First-principles data

Compound & Symmetry & System & Theory & Remark & Result & experiment \\
\hline
Ni$_{10}$Co$_5$O$_{16}$ & #166 & - & r2SCANh & - & atomic volume 9.2 Å^3/atom & - \\
Bi$_4$Ge$_2$Te$_5$ & #166 & - & r2SCAN+D4 & - & weighted surface energy of the Wulff shape 0.29 J/m²; percentage of total facet area from the dominant form in the equilibrium morphology 51 %; flatness of the equilibrium crystal habit 2.47; equilibrium crystal shape (ECS) elongation 1; sphericity (Wulff construction) 0.80; formation energy of a 5 nm nanoparticle -0.030 eV/atom & - \\
Tl$_2$TeO$_6$ & #150 & - & r²SCAN & - & density 8.68 g/cm^3; signed distance to the hull of all other phases (positive above) -48 meV/atom; energy of cohesion 3.56 eV/atom & - \\
chalcopyrite CaGeN$_2$ & - & - & r²SCAN & - & density 4.42 g/cm^3; signed distance to the hull of all other phases (positive above) 9 meV/atom & - \\
RbSc$_2$Ti$_3$N$_6$ & #156 & - & r²SCAN & - & equilibrium crystal shape (ECS) elongation 1; formation energy of a 5 nm nanoparticle -1.623 eV/atom & - \\
W3MoTe12O48 & P-1 & - & r2SCANh & - & total magnetic moment per atom 0.00 μB per atom & - \\
HfTaC$_2$ & #129 & - & r²SCAN & - & modulus of elasticity in shear 221 GPa; Young modulus 529 GPa & HfTaC2 (alloy, Fm-3m): Young's modulus 523.8 GPa \\
(001) Ca$_4$Cu$_3$Ga surface & #6 & - & r²SCAN & - & surface energy 0.76 J/m² & - \\
LiCaB9 & C2/m & (001) surface & r²SCAN & - & WF 4.43 eV & - \\
La$_2$GeSi$_3$ & #44 & - & HSE06 & - & density 5.42 g/cm^3; signed distance to the hull of all other phases (positive above) 22 meV/atom & - \\
ScNi$_4$Sn & #216 & compare: elements & RPBE & - & V$_{RPBE}$ 14.16 Å^3/atom; formation energy computed using the RPBE functional -0.382 eV/atom & volume 13.67 Å³/atom (diffraction) \\
Mn$_2$FeNi$_4$Cd$_4$ & #123 & - & r²SCAN & - & formation energy per atom 0.12 eV/atom & - \\
Y5Ni2 & C2/c & (201) surface, no spin & r²SCAN & - & surface energy 1.19 J/m² & - \\
pyrochlore Pr$_2$Hf$_2$O$_7$ & - & - & r²SCAN & - & formation energy per atom -3.81 eV/atom & - \\
PdCuAl$_2$ & #225 & - & r²SCAN & - & formation energy per atom -0.57 eV/atom & - \\
Sm3Y2Pt2Bi & I-42m & - & r²SCAN & - & modulus of elasticity in shear 26 GPa; Young modulus 68 GPa & - \\
Sr5V3O13 & P-6 & - & r2SCAN+U & - & atomic volume 15.6 Å^3/atom & - \\
Ta$_8$Ir$_8$Cu$_3$Ga$_3$Sn$_5$ & #160 & - & r²SCAN & - & calculated minimum direct band gap 0.75 eV & - \\
KNaLa$_2$TiVO$_8$ & #99 & - & r²SCAN & - & bulk modulus 95 GPa & - \\
La$_3$YO$_3$(O$_2$)$_3$ & #2 & - & HSE06 & - & total magnetic moment per atom 0.00 μB per atom & - \\
W$_5$Si$_3$ & #129 & - & LDA & - & atomic volume 14.1 Å^3/atom & - \\
(100) SrPbMo$_2$O$_8$ surface & #82 & - & r2SCAN+rVV10 & - & surface energy 0.88 J/m² & - \\
ZrNS & #166 & - & r²SCAN & the magnetic order is undecided & total magnetic moment per atom 0.10 μB per atom & - \\
BaHgSe$_2$ & #36 & - & r2SCAN+rVV10 & - & bulk modulus 40 GPa & - \\
Ti3WC4 & P63/mmc & (10-12) surface & GGA-PBEsol & - & WF 4.00 eV & - \\
Cs$_{16}$Ag$_7$BiIn$_8$Cl$_{48}$ & #225 & - & r²SCAN & - & total magnetic moment per atom 0.00 μB per atom & - \\
K$_2$CaBr$_4$ & #55 & - & r2SCAN+rVV10 & - & bulk modulus 19 GPa & - \\
Rb$_2$K$_2$Bi$_2$Si$_2$O$_7$(CO$_3$)$_2$ & #5 & - & r²SCAN & or more & hole effective mass in the heaviest direction 50 m₀ & - \\
RbCuU$_2$V$_2$O$_{12}$ & #14 & - & r²SCAN & - & density 4.54 g/cm^3; energy of cohesion 5.97 eV/atom & - \\
Ba4InAs3Te & Pbam & - & r2SCAN+rVV10 & - & atomic volume 36.3 Å^3/atom & - \\
BaCo2Ge2 & I4/mmm & - & r²SCAN & - & largest site-resolved magnetic moment 1.30 μB; J$_s$ 0.00 T; unsigned degree of spin polarisation at E$_F$ 0.00 %; energy gain of the FM state over the most stable alternative spin configuration -26 meV per magnetic atom & - \\
Sc$_2$W$_3$O$_{12}$ & #60 & - & r2SCAN+rVV10 & - & self-trapping energy for holes 0.57 eV; depth of the in-gap state of the self-trapped hole 1.50 eV & - \\